Computed values

Q: What does PBE+D3 give for a neutral O-site vacancy (site 2 of 4) in trigonal ordered Mg0.25Zn0.75O [P3m1] (32-atom supercell, elemental reference states)?
A: The formation energy is 4.7 eV.

Q: What does PBE give for Ta substituting for Nb in TiNbCN [P4/mmm] (1 in 8)?
A: The density of states within about 0.4 eV of the Fermi level is 0.380 states/eV per atom.

Q: What does PBEsol give for monoclinic ordered W0.5Mo0.5Ni2(100) [C2/m] (15.2 Å thin film)?
A: The surface energy is 2.9 J/m².

Q: What does PBE give for face-centered cubic Zr(001) (6.8 Å thin film)?
A: The surface energy is 1.4 J/m².
As measured, Zr (α (hcp), P63/mmc) has a mean surface energy of 1.9 J/m².

Q: What does PBE give for the (100) surface of Fe3Co2Ni [Cmmm] (7.6 Å film) (remark: doubtful: it includes the strain energy of another functional's geometry)?
A: The surface energy is 2.6 J/m².

Q: What does PBE give for a sheet of 2H-WTe2 [P63/mmc] (2 layers)?
A: The calculated smallest direct gap is 0.964 eV.

Task: estimate the HSE06@PBE result for monoclinic Ga6P3Sb2As [C2].
Answer: calculated band gap 1.1 eV

Q: What does LDA give for GaScAl2O6 [R3] (remark: doubtful: it includes the strain energy of another functional's geometry)?
A: The formation energy is -3.3 eV per atom.

Task: estimate the LDA result for trigonal Si3CSn2 [P3m1].
Answer: density of states within about 0.4 eV of the Fermi level 0.139 states/eV per atom

Q: What does PBEsol give for a neutral Ge vacancy (site 1 of 2) in SnGeSi3 [R3m] (30-atom cell, from the pure elements)?
A: The formation energy is 3.4 eV.

Q: What does LDA give for trigonal Na3Ta2SbO9 [P-3m1] (remark: doubtful: the cell and its end members may not have kept one structure)?
A: The energy of mixing from NaTaO3 and NaSbO3 in the Pm-3m structure is -30.29 meV/atom.

Q: What does HSE06@PBE give for wurtzite MgTe(11-20) (11.4 Å thin film)?
A: The calculated band gap is 3.4 eV.
Experiment gives bulk MgTe (β, wurtzite, P63mc) a band gap of 3.49 eV (direct).

Q: What does PBE+SOC give for a (001) slab of K (t ≈ 8 Å, outermost K atoms replaced with Cs) (remark: doubtful)?
A: The density of states within about 0.2 eV of the Fermi level is 1.139 states/eV per atom.

Task: estimate the PBE+D3(BJ) result for orthorhombic ordered Ge0.5Si0.5O2(100) [Pmn2_1] (4.2 Å thin film).
Answer: ionization potential 7.2 eV

Task: estimate the PBEsol result for insoluble anhydrite (CaSO4).
Answer: lattice constant a 6.994 Å, lattice constant b 6.183 Å and lattice constant c 7.003 Å
In the lab, CaSO4 (Cmcm) shows a = 6.993, b = 6.241, c = 7.001 Å (diffraction, on the paper's own axes).

Q: What does CHGNet 0.3.0+D3(BJ) (machine-learned potential) give for an ultrathin sheet of trigonal Mg2H2O3 [P-3m1] (1L)?
A: The cleavage energy is 0.3 J/m².

Q: What does PBE give for orthorhombic BaPb [Cmcm]?
A: The volume is 44 Å³ per atom.

Task: estimate the PBEsol result for monoclinic IrAl3(010) [C2/m] (5.8 Å thin film).
Answer: mean distance to the nearest neighbour 2.525 Å, distance between the film's outermost nuclei 4.494 Å and shortest distance between two atoms 2.515 Å

Q: What does PET-OMat-S (machine-learned potential) give for cubic ordered Cd0.25Hg0.75Te [Pm-3m] (remark: doubtful: the cell and its end members may not have kept one structure)?
A: The energy of mixing from CdTe and HgTe in the Fm-3m structure is -0.06 meV/atom.

Q: What does r²SCAN+rVV10 give for a sheet of graphite (C) [P63/mmc] (2 layers)?
A: The work function is 4.3 eV.
Experimentally, C (P63/mmc) has a work function of 4.8 eV (film, 7 layers, Kelvin probe force microscopy in ultra-high vacuum).

Task: estimate the LDA result for a neutral F interstitial in rock-salt ScAs [Fm-3m] (32-atom cell, As-rich) (remark: doubtful: it includes the strain energy of another functional's geometry).
Answer: formation energy -2.0 eV

Task: estimate the WC result for an ultrathin sheet of ordered In0.5Al0.375Ga0.125Se0.5Te0.5 (remark: doubtful: it includes the strain energy of another functional's geometry).
Answer: energy of mixing from InGaSeTe and InAlSeTe as such sheets -2.285 meV/atom

Task: estimate the r2SCAN result for triclinic AlIn5WO12 [P1].
Answer: mean electron effective mass 0.30 electron masses

Task: estimate the PBEsol result for a (001) slab of Co (t ≈ 10 Å, outermost Co atoms replaced with Cu) (remark: doubtful).
Answer: density of states within about 0.2 eV of the Fermi level 0.984 states/eV per atom, spin polarisation near the Fermi level -67.72 % and largest spin moment on one atom 1.679 μB